Calculated properties

Ba (barium) [Im-3m] | BLYP | average volume per atom 66 Å³ per atom [expt.: volume = 62.50 Å³/atom (5 K, diffraction)]